IrLi$_{2}$Na$_{2}$O$_{4}$ (C2/m, monoclinic) / PET-OMat-S (machine-learned potential) / compression modulus 73 GPa
ZnBi2 (P-3m1), +5.4% shear strain between [1-100] and [0001] / OFR2 / average band velocity magnitude at E$_{F}$ 7.283 10⁵ m/s
Hf$_{2}$Sc$_{3}$N$_{4}$ (R$\bar{3}$m, rhombohedral) / PET-OMAD-S (machine-learned potential) / volume 12.6 Å³/atom
InGeP (P3m1), -1.5% biaxial strain in the (0001) plane / DFT-PBEsol (remark: doubtful: the gap is so narrow that the bands may be crossed or inverted) / calculated electronic band gap 0.11 eV
rock salt tantalum mononitride / AM05+SOC / calculated electronic band gap 0.00 eV [lab value: band gap 0 eV (NaCl type, a metal, no gap)]
C$_{18}$H$_{10}$Cl$_{2}$O$_{2}$S$_{2}$ (P$\bar{1}$, triclinic), P = 1 GPa / r2SCAN+D3(BJ) / volume 10.3 Å³/atom [lab value: C18H10Cl2O2S2 (P-1) at ambient pressure: volume 11.20 Å³/atom (130 K, diffraction)]
Fe$_{3}$VTa$_{2}$ (R$\bar{3}$m, rhombohedral), +1.5% (0001) biaxial strain / DFT (r2SCAN) (remark: doubtful) / electronic DOS in a window of about ±0.2 eV centered on the Fermi energy 0.725 states/eV per atom / spin polarization P close to the Fermi level 19.96 % / largest local magnetic moment (spin contribution) 2.377 Bohr magnetons / μ$_{orb}$ of the most magnetic element 0.047 Bohr magnetons / E(ε) − E(0) 7.010 meV atom⁻¹ / ⟨σ$_{∥}$⟩ (tension positive) 5.326 GPa
SrMoAsO2 (P4/mmm) / hybrid DFT (HSE06) / calculated electronic band gap 0.00 eV
Zr$_{2}$S$_{3}$Se (Pm, monoclinic) / r2SCAN+D3(BJ) / formation energy from the elements -1.79 eV atom⁻¹
InAsS$_{4}$ (I$\bar{4}$, tetragonal) / DFT (r2SCAN) / θ$_{D}$ from elastic constants 202.3 K
1T-hafnium diselenide (P$\bar{3}$m1, trigonal), +4.5% strain applied along the [1$\bar{1}$00] axis / r2SCAN+rVV10 / electron effective mass 0.48 m0
D019 SnNi$_{3}$, +1% strain applied along the [11$\bar{2}$0] axis / DFT (r2SCAN) / unit cell dimension a 5.250 Å / c 4.200 Å / crystallographic density D$_{x}$ 9.702 g/cm3 / mean nearest-neighbor separation 2.540 Å / minimum first-shell distance around Ni 2.512 Å / distance from nickel to the furthest atom in its first coordination sphere 2.772 Å [lab value: unstrained SnNi3 (LT, Mg3Cd type, P63/mmc): a = 5.298 Å (XRD)]
SrNiSO6 (P312), +0.5% biaxial strain in the (0001) plane / PET-OMAD-S (machine-learned potential) / volume 11.4 Å³/atom
vacancy-ordered double perovskite Rb2SeBr6 (Fm-3m), -2.4% uniaxial strain along [111] / hybrid DFT (HSE06) / calculated E$_{g}$^dir 2.817 eV / orientationally averaged effective hole mass (harmonic average) 1.797 m0 / E(ε) − E(0) 1.216 meV atom⁻¹ / axial stress under uniaxial loading (tensile positive) -0.464 GPa
YLaSbAs (R3m, rhombohedral) / PET-OMAD-S (machine-learned potential) / G$_{H}$ 31.50 GPa / Young's modulus (Voigt–Reuss–Hill average) 80.84 GPa / single-crystal elastic constant C11 99.25 GPa / single-crystal elastic constant C12 38.13 GPa / single-crystal elastic constant C13 48.08 GPa / single-crystal elastic constant C33 92.77 GPa
4H-elemental silver, -3% strain applied along the [0001] axis / DFT-PBEsol / volume 16.5 Å³/atom [lab value: unstrained Ag (P63/mmc): volume 18.04 Å³/atom (diffraction)]
NbTaN$_{2}$ (Imm2, orthorhombic), +2.4% (001) biaxial strain / DFT-PBEsol / volume 11.0 Å³/atom
Au2ZnSiS3Se (Cm) / DFT (r2SCAN) / average nearest-neighbor distance at the 3-coordinate Zn site 2.361 Å
MoSnPtTe6 (Cm) / DFT-PBEsol / electronic DOS in a window of about ±0.2 eV centered on the Fermi energy 0.620 states/eV per atom
SbO$_{2}$IF$_{8}$ (P2$_{1}$/c, monoclinic), P = 2 GPa / DD-PBE0 / calculated electronic band gap 7.23 eV
Ni$_{3}$Ba$_{2}$O$_{8}$ (C2/m, monoclinic) / hybrid DFT (HSE06) / calculated electronic band gap 2.21 eV
Ag$_{4}$Au$_{4}$Si (I4/mmm, tetragonal) / MACE-MPA-0 (machine-learned potential) (remark: doubtful: it relaxed to a cell whose proportions differ from the given one's by over 8%; without LO-TO splitting) / maximum zone-center phonon frequency (no LO-TO splitting) 144 cm⁻¹
MgMnF6 (P312) / MACE-MPA-0 (machine-learned potential) (remark: without LO-TO splitting) / maximum zone-center phonon frequency (no LO-TO splitting) 548 cm⁻¹
AuCu3-type Pd$_{3}$Y / LDA+SOC / calculated electronic band gap 0.00 eV [lab value: band gap 0 eV (a metal, no gap)]
Ni3Bi (I4/mmm) / DFT-PBEsol / lowest zone-centre optic mode frequency (negative when imaginary) 112.9 cm⁻¹
FeZrH (Pmma, orthorhombic) / PBEsol+DMFT / calculated electronic band gap 0.00 eV
CuLaF$_{6}$ (R$\bar{3}$, rhombohedral) / SevenNet-l3i5 (machine-learned potential) (remark: doubtful: it relaxed to a cell whose proportions differ from the given one's by over 8%) / volume 17.8 Å³/atom
HZO (HfZrO$_{4}$) (Cmmm, orthorhombic), +2.25% shear, axes [100] and [001] / hybrid DFT (HSE06) / mean nearest-neighbor separation 2.081 Å / minimum first-shell distance around O 2.078 Å / distance from oxygen to the furthest atom in its first coordination sphere 2.105 Å
Co$_{3}$MnLa$_{2}$P$_{4}$ (P$\bar{4}$m2, tetragonal) / PBEsol+DMFT / max. long-lived d moment (PM state) 0.939 Bohr magnetons / max. d-shell μ$_{inst}$ 2.182 Bohr magnetons / quasiparticle mass enhancement 1/Z 1.498
MgSn$_{2}$Pb$_{2}$S$_{5}$ (R3m, rhombohedral) / optB88-vdW (remark: doubtful: the gap is so narrow that the bands may be crossed or inverted) / calculated E$_{g}$^dir 0.363 eV
Zr$_{5}$SSe$_{9}$ (P3m1, trigonal), (0001) plane strained biaxially by -3%, remaining dimensions unchanged / r2SCAN+D3(BJ) / calculated electronic band gap 0.20 eV
hexagonal ZrO (P-62m), +1.5% biaxial strain in the (0001) plane / DFT-PBEsol / calculated electronic band gap 0.00 eV